First-principles data

Q: What does HSE06 hybrid DFT give for sulvanite-type copper vanadium selenide?
A: The calculated Eg^dir is 2.01 eV.

Q: What does HSE06 hybrid DFT give for Ag2AuI3 (P3m1)?
A: The calculated Eg^dir is 1.47 eV.

Q: What does HSE06 hybrid DFT give for CsAlTe2 (C2/c)?
A: The calculated Eg^dir is 3.10 eV and the calculated band gap in the presence of spin-orbit coupling is 2.76 eV.

Task: estimate the HSE06 hybrid DFT result for tetragonal NbBaO2N (P4mm).
Answer: calculated Eg^dir 3.07 eV

As measured, KVO3 (Pbcm) has a band gap of 3.1 eV (powder, 295 K, diffuse reflectance).
Q: What does HSE06 hybrid DFT give for orthorhombic potassium vanadium trioxide (Pbcm)?
A: The calculated Eg^dir is 4.62 eV.

Q: What does HSE06 hybrid DFT give for orthorhombic SnGa2ZnP4 (Pmm2)?
A: The calculated Eg^dir is 1.60 eV and the density ρ is 4.30 g/cm³.

Task: estimate the HSE06 hybrid DFT result for tetragonal Ta2BaRb2O7 (I4/mmm).
Answer: calculated Eg^dir 3.94 eV and calculated band gap in the presence of spin-orbit coupling 3.58 eV

Task: estimate the HSE06 hybrid DFT result for monoclinic Bi2BrCl (Cm).
Answer: calculated Eg^dir 1.23 eV

Q: What does HSE06 hybrid DFT give for trigonal Be2CaP2 (P-3m1)?
A: The calculated Eg^dir is 2.16 eV, the density ρ is 2.50 g/cm³ and the energy above the convex hull of competing phases is -118 meV/atom.

In the lab, KBr (Fm-3m) shows a band gap of 7.4 eV and a density of 2.76 g/cm³ (single crystal, 300 K).
Q: What does HSE06 hybrid DFT give for rock-salt KBr (Fm-3m)?
A: The calculated Eg^dir is 5.52 eV and the density ρ is 2.67 g/cm³.

Q: What does HSE06 hybrid DFT give for Ag2PbO2 (C2/c)?
A: The calculated Eg^dir is 2.65 eV.

Q: What does r2SCAN+rVV10 give for tetragonal OsCs2ONI5 (I4mm)?
A: The calculated Eg^dir is 1.84 eV.

Task: estimate the HSE06 hybrid DFT result for tetragonal Cu2Ba3S2F4 (I4/mmm).
Answer: calculated Eg^dir 2.90 eV

Task: estimate the r2SCAN+rVV10 result for orthorhombic NbO4Cl (Ima2).
Answer: calculated Eg^dir 2.13 eV

Q: What does HSE06 hybrid DFT give for tetragonal Be8P2Se5 (P4_2/nmc)?
A: The calculated Eg^dir is 1.72 eV.

Q: What does HSE06 hybrid DFT give for orthorhombic hafnium carbodiimide (Pnnm)?
A: The calculated Eg^dir is 3.52 eV.

Q: What does HSE06 hybrid DFT give for orthorhombic PaO5I (Pmn2_1)?
A: The calculated Eg^dir is 4.39 eV and the calculated band gap in the presence of spin-orbit coupling is 3.67 eV.

Task: estimate the HSE06 hybrid DFT result for Li3AuS2 (Ibam).
Answer: calculated Eg^dir 2.75 eV

Q: What does HSE06 hybrid DFT give for trigonal BaTe2O6 (P312)?
A: The calculated Eg^dir is 3.74 eV.

Task: estimate the r2SCAN meta-GGA result for monoclinic lanthanum metaborate (C2/c).
Answer: calculated Eg^dir 5.47 eV

Q: What does HSE06 hybrid DFT give for CsYTe2 (R-3m)?
A: The calculated Eg^dir is 2.75 eV.

Q: What does r2SCAN meta-GGA give for monoclinic RbB2F7 (C2)?
A: The calculated Eg^dir is 9.07 eV.

Q: What does HSE06 hybrid DFT give for ZnSnF6 (R-3)?
A: The calculated Eg^dir is 6.37 eV.

Q: What does HSE06 hybrid DFT give for cubic CeBaNaSbO6 (F-43m)?
A: The calculated Eg^dir is 3.99 eV.

Q: What does HSE06 hybrid DFT give for trigonal dithallium oxide (P-3m1)?
A: The calculated Eg^dir is 1.22 eV.

Task: estimate the HSE06 hybrid DFT result for orthorhombic cesium diiodobromide (Pnma).
Answer: calculated Eg^dir 2.87 eV

Q: What does HSE06 hybrid DFT give for monoclinic Li2SbAsTe4 (Cm)?
A: The calculated Eg^dir is 1.14 eV.

Q: What does HSE06 hybrid DFT give for rhombohedral TlCsGe2I6 (R3)?
A: The calculated Eg^dir is 1.37 eV.

Task: estimate the rev-vdW-DF2 result for GeBrF (Pnma).
Answer: calculated Eg^dir 2.89 eV

Q: What does HSE06 hybrid DFT give for triclinic Si7PH7 (P1)?
A: The calculated Eg^dir is 2.67 eV.

Q: What does r2SCAN meta-GGA give for orthorhombic aluminium oxide hydroxide (Pmn2_1)?
A: The calculated Eg^dir is 6.83 eV.

Q: What does HSE06 hybrid DFT give for triclinic PbSr2Na2O5 (P-1)?
A: The calculated Eg^dir is 2.83 eV.